Computed values

DFT-r2SCAN run on Mg4Pd2Cu [R-3m] finished: elastic constant (C11) = 117 GPa, elastic constant (C12) = 66.3 GPa, elastic constant (C13) = 52.3 GPa, elastic constant (C33) = 101 GPa, elastic constant (C44) = 23.9 GPa, elastic constant (C14) = -4.4 GPa
r2SCAN+rVV10 run on C15H13F [Cc, no. 9] finished: mean Bader charge (C) = 0.00 e, mean Bader charge (H) = 0.05 e, mean Bader charge (F) = -0.69 e
DFT-HSE06 run on BaLa2ZnO5 [I4/mcm, no. 140] finished: calculated band gap = 4.7 eV [observed: optical gap 4.7 eV (roughly, from a Tauc plot for an indirect gap, at an unstated temperature, by diffuse reflectance, on a powder)]
r2SCAN+rVV10 run on CrTeCl [P3m1] finished: electrons per atom (filled shells, Cl 3p) = 5.5, band centre from the valence band top (filled shells, Cl 3p) = -4.74 eV
DFT-r2SCAN run on LaMnCuSi2 [I-4m2] finished: mean Bader basin volume (La) = 21.0 Å³, mean Bader basin volume (Mn) = 13.6 Å³, mean Bader basin volume (Cu) = 14.9 Å³, mean Bader basin volume (Si) = 19.9 Å³
r2SCAN+rVV10 shifted to the HSE06 gap run on CH3O3 [P21/c, no. 14] finished: refractive index at 589 nm (along b) = 1.50, refractive index at 589 nm (at 41° from a) = 1.57, refractive index at 589 nm (at 27° from c) = 1.65
DFT-r2SCAN run on TiTaMnCo [F-43m, no. 216] finished: sizes of spin moments (with spin-orbit coupling, Mn) = 0.17 μB, sizes of spin moments (with spin-orbit coupling, Co) = 1.33 μB, net spin moment (with spin-orbit coupling) = 1.06 μB per formula unit
DFT-r2SCAN run on CaPtAgAl5 [Imm2, no. 44] finished: bulk modulus = 90 GPa